[DFT (PBEsol)] RuNbO4 [Cmmm]: net magnetic moment = 0.04 μB per atom
[DFT (r2SCAN)] Rh3Si2 [P-3m1], -2% biaxial strain in the (0001) plane: lowest optical phonon at the zone centre (negative if imaginary) = 184.4 cm⁻¹
[MACE-MPA-0 (machine-learned potential)] ordered Hg₀.₅Zn₀.₅CO₃ [R3̄]: shear modulus (Hill average) = 23.75 GPa, Young's modulus (Hill average) = 66.02 GPa, elastic constant C11 = 167.0 GPa, elastic constant C12 = 103.9 GPa, elastic constant C13 = 67.56 GPa, elastic constant C33 = 118.7 GPa
[DFT (PBEsol)] Na₃AsS₄ [P4̄3m], lattice fixed to that of Na₃TaS₄: static dielectric constant = 3.2
[PBE+U] Ni₂Fe₂Bi₂O₉ [P2₁/c]: volume = 13.8 Å³ per atom
[DFT-LDA] α-cristobalite SiO₂: mean electron effective mass = 0.52 electron masses [experiment: SiO2 (amorphous): electron mass = 0.5 m_e (film, tunnelling effective mass, thermally grown thin oxide, Fowler-Nordheim tunnelling)]
[DFT (r2SCAN)] h-BN [P63/mmc], +2.4% biaxial strain in the (0001) plane, other dimensions held: calculated band gap = 3.93 eV [experiment: unstrained BN (hexagonal, P63/mmc): band gap = 6.5 eV (approximate value)]
[MACE-MPA-0 (machine-learned potential)] HfTi4Cr2N7 [R3m] (remark: without LO-TO splitting): highest zone-center phonon frequency = 541 cm⁻¹
[HSE06@PBE] BiNbNa₂O₆ [R3]: calculated smallest direct gap = 2.936 eV
[DFT (r2SCAN)] ZnPbSSe [P4/mmm]: formation energy = -0.47 eV per atom
[PET-OMAD-S (machine-learned potential)] rock-salt PbTe [Fm-3m], -2% uniaxial strain along [001]: volume = 32.8 Å³ per atom [experiment: unstrained PbTe (Fm-3m): volume = 33.36 Å³/atom (120 K, diffraction)]
[r2SCAN+rVV10] GeSe, two-dimensional (2D) nanosheet, under an in-plane biaxial strain of +3%: mean electron effective mass = 0.23 electron masses
[EAM (force field)] TaW [Cmmm]: shear modulus (Hill average) = 104.6 GPa, Young's modulus (Hill average) = 275.0 GPa, Poisson's ratio (Hill average) = 0.315, longitudinal speed of sound in a polycrystal = 4.628 km/s, transverse speed of sound in a polycrystal = 2.406 km/s, elastic Debye temperature = 313.2 K
[PET-MAD-S 1.6 (machine-learned potential)] Ti₃Ta₂CN₄ [Cm] (remark: without LO-TO splitting): highest zone-center phonon frequency = 653 cm⁻¹
[LAK] Zr₂NbBiH₆ [Amm2], under 1.5 GPa: density of states within about 0.2 eV of the Fermi level = 0.357 states/eV per atom
[DFT (PBE)] elpasolite YLiCs₂Cl₆, under 1.5 GPa: lowest optical phonon at the zone centre (negative if imaginary) = 45.52 cm⁻¹, mean electronic relative permittivity = 3.002
[DFT (PBE)] SnCuAg [I4/mmm], uniaxial [110] strain of -1.2%: mean transverse strain = 0.393 %
[DFT (PBE)] rhombohedral TiBaO₃ [R3m], -3% biaxial strain parallel to (0001): mean electronic relative permittivity = 5.838, long-wavelength refractive index (mean over directions) = 2.416, birefringence (extraordinary less ordinary index) = -0.081 [experiment: unstrained TiBaO3 (P4mm): refractive index = 2.4 (average), size of the birefringence = 0.07 (single crystal); unstrained TiBaO3 (tetragonal perovskite, P4mm): electronic permittivity = 5.3 (single crystal, ellipsometry)]
[DFT (PBE)] chromatite (CrCaO₄), +0.75% biaxial strain parallel to (001): lattice constant a = 7.392 Å, lattice constant c = 6.291 Å, density = 3.015 g/cm³, mean distance to the nearest neighbour = 1.789 Å, shortest distance from Cr to its first shell of neighbours = 1.658 Å, longest distance from Cr to its first shell of neighbours = 1.658 Å [experiment: unstrained CrCaO4 (ZrSiO4 type, I41/amd): a = 7.25, c = 6.34 Å; unstrained CrCaO4 (chromatite, I41/amd): density = 3.142 g/cm³ (X-ray density from cell)]
[optB88-vdW] TiSc₂SiO₇ [Cm], uniaxial [100] strain of -0.5%: calculated smallest direct gap = 4.169 eV
[LAK] Al₄C₂Ge [R3m], under 6 GPa: calculated band gap = 0.00 eV
[DFT-LDA] Cu₃Ni₂ [C2/m], +2.4% biaxial strain parallel to (001): calculated band gap = 0.00 eV
[DFT (PBEsol)] colquiriite-type CrCaLiF₆, +2.25% [11̄00]/[0001] shear strain: largest spin moment on one atom = 2.351 μB, energy relative to the unstrained cell = 0.879 meV/atom, shear stress = 1.034 GPa
[DFT-LDA] alpha-CsCl [Pm3̄m]: mean electronic relative permittivity = 3.170 [experiment: electronic permittivity = 2.6 (table mostly at 300 K)]
[DFT-LDA] ordered Al₀.₅In₀.₅N [R3̄m]: volume = 10.2 Å³ per atom
[DFT (PBEsol)] Na₂SeO₃ [P321], +0.75% biaxial strain parallel to (0001): strain normal to the (0001) plane = -0.404 %
[DFT (PBE)] Al₃YB₂N₆ [P3m1], lattice fixed to that of InAl₃B₂N₆: mean distance to the nearest neighbour = 1.756 Å, mean distance from the Y site to its 4 nearest neighbours = 2.130 Å
[PBE+D3(BJ)] AlB₇N₈ [Cm], under 2 GPa (remark: doubtful): hole mass (harmonic mean over directions) = 1.070 m_e
[DFT (PBEsol)] GeSiO4 [Cmmm], -2% biaxial strain in the (100) plane: energy relative to the unstrained cell = 16.25 meV/atom, mean in-plane stress, positive in tension = -15.16 GPa
[DFT (PBEsol)] cubic ZnSe, +3.6% biaxial strain parallel to (001): lowest optical phonon at the zone centre (negative if imaginary) = 195.8 cm⁻¹
[DFT (PBE)] Ga3PAs2 [Cm], +1% uniaxial strain along [010]: energy relative to the unstrained cell = 0.784 meV/atom, uniaxial stress, positive in tension = 1.098 GPa
[DFT (PBE)] Bi₂Se₃, two-dimensional (2D) nanosheet: lattice constant a = 4.178 Å, mean distance to the nearest neighbour = 2.922 Å, height between the outermost atoms = 7.041 Å